Simulation summary

When a gold-for-copper substitution in YCu4Al2 (#139) (1 in 16) is calculated with optB88-vdW, the density of states within about 0.4 eV of the Fermi level is 0.363 states/eV per atom. We ran PET-OMat-S (machine-learned potential) on neutral antisite magnesium on the titanium sublattice (site 3 of 3) in MgTi5Ni6 (#12) (24-atom cell, from the pure elements) and found that its defect formation energy is -0.1 eV. When a 2D sheet of HfPt4S4Se6 (#8) (1 layer) is calculated with r²SCAN+D3(BJ), the mean electron mass is 0.55 m_e. When Rh4ZnGe2 (#123) is calculated with HSE06, the density of states within about 0.4 eV of the Fermi level is 0.277 states/eV per atom. Measurements on GdCrO4 (I41/amd) find an ordered moment of 6.8 μB (for Gd, 2 K, neutron powder diffraction). We ran r2SCAN on zircon-type GdCrO4 and found that its density of states within about 0.4 eV of the Fermi level is 0.381 states/eV per atom, its spin polarisation near the Fermi level is 99.97 % and its largest spin moment on one atom is 6.765 μB. When a bismuth-for-titanium substitution (next to 2 C and 4 N) in TiHfCN (#25) (1 in 8) is calculated with r2SCAN, the lattice constant a is 3.195 Å, the lattice constant b is 4.486 Å, the lattice constant c is 6.403 Å, the mean distance from the doped site to its 6 nearest neighbours is 2.407 Å and the change in volume per atom is 3.774 %. We ran HSE06 on neutral antisite arsenic on the antimony sublattice in InAl4As4Sb (#160) (40-atom cell) and found that its calculated widest gap near the Fermi level is 1.477 eV and its calculated gap between filled and empty levels is 1.477 eV. When a (11-20) slab of MgYAlGe2 (#156) (6.4 Å film) is calculated with r²SCAN+SOC, the ionization energy is 4.3 eV. We ran PET-OMAD-S+D3(BJ) (machine-learned potential) on NaAlSe2 (#122) and found that its energy of formation is -1.0 eV/atom. When MgSbSe2Br (#12) is calculated with HSE06, the lattice constant a is 13.32 Å, the lattice constant b is 3.934 Å, the lattice constant c is 10.26 Å, the density is 4.743 g/cm³, the mean distance to the nearest neighbour is 2.637 Å and the β of the conventional cell is 90.06 °. We ran HSE06 on Ga substituting for In in Sr2Pt4Zn3In (P-4m2) (1 in 4) and found that its density of states within about 0.4 eV of the Fermi level is 0.297 states/eV per atom. When TaAl (#194) is calculated with r2SCAN, the lattice constant a is 2.923 Å and the lattice constant c is 9.216 Å. When the (010) surface of NbPtGe (Pnma) (9.8 Å film) is calculated with r²SCAN+SOC, the density of states within about 0.2 eV of the Fermi level is 0.643 states/eV per atom. When CaCoF5 (#15) is calculated with r²SCAN+rVV10 (remark: not the ground state), the largest spin moment on one atom is 3.180 μB. We ran HISS on a 2D sheet of HfZr2TiS8 (#6) (2 layers) (remark: doubtful) and found that its mean electron mass is 0.54 m_e. When BeAg2SnTe2S2 (#5) is calculated with HSE06, the energy of mixing from BeAg2SnS4 and BeAg2SnTe4 in the I-4 structure is 32.62 meV/atom. We ran vdW-DF2 on IrSn4 (#125) and found that its density of states within about 0.4 eV of the Fermi level is 0.513 states/eV per atom. We ran SOGGA on In2Se (#63) and found that its density of states within about 0.2 eV of the Fermi level is 0.277 states/eV per atom. When a (001) slab of LuNbO4 (#12) (20.2 Å film) is calculated with vdW-DF-cx, the electron affinity is 4.2 eV. When an indium-for-cadmium substitution (site 1 of 2) in Cd2Zn2S3Se (#160) (1 in 8) is calculated with HSE06 (remark: doubtful: it includes the strain energy of another functional's geometry), the substitution energy is 1.3 eV. When RhCu3Al6 (#156) is calculated with PET-MAD-S 1.6 (machine-learned potential), the lowest optical phonon at the zone centre (negative if imaginary) is 90.88 cm⁻¹. We ran PET-MAD-S 1.6 (machine-learned potential) on ZrRuAl (#63) and found that its volume is 17 Å³/atom. We ran r²SCAN-L on a 2D sheet of ZrSnS2Se2 (#12) (1 layer) and found that its ionization energy is 6.3 eV. When a 2D sheet of HfTi2Se6 (#162) (1 layer) is calculated with HSE06+D3(BJ), the calculated smallest direct gap is 0.991 eV. When a neutral vacant gallium site (7-fold site) in Ba4Ga2O (#11) (28-atom cell) is calculated with LDA, the density of states within about 0.4 eV of the Fermi level is 0.774 states/eV per atom. We ran r²SCAN+SOC on a (110) slab of Ti2FeIr (#225) (6.4 Å film) (remark: doubtful) and found that its density of states within about 0.2 eV of the Fermi level is 0.790 states/eV per atom, its largest spin moment on one atom is 2.046 μB and its largest orbital moment on one atom, in size is 0.066 μB. We ran PBEsol on a lithium-for-gallium substitution (site 3 of 3) in Y4ZnGa3 (#25) (1 in 12) and found that its density of states within about 0.4 eV of the Fermi level is 1.030 states/eV per atom. We ran HSE06 on an iron-for-ruthenium substitution in Sr2RuNbO6 (#225) (1 in 4) (remark: doubtful: the run may have ended in a false, metastable or unconverged electronic or spin state) and found that its net spin moment of the cell is 4 μB and its largest spin moment on one atom is 1.027 μB. When Ir substituting for Si in reidite (ZrSiO4) (I41/a) (25% Ir) is calculated with r2SCAN, the net spin moment of the cell is 1 μB and the largest spin moment on one atom is 0.657 μB. When a sheet of AsO2 (Pnma) (1 layer) is calculated with TASK, the calculated band gap is 5.1 eV. We ran HSE06 on neutral antisite indium on the gold sublattice in Sr2IrAuIn4 (#38) (32-atom cell) and found that its density of states within about 0.4 eV of the Fermi level is 0.377 states/eV per atom. We ran PBEsol on a neutral Pt vacancy (next to 1 Ni, 8 Pt and 3 Zn) in Pt6NiZn2 (Fmmm) (27-atom cell) and found that its density of states within about 0.4 eV of the Fermi level is 0.938 states/eV per atom.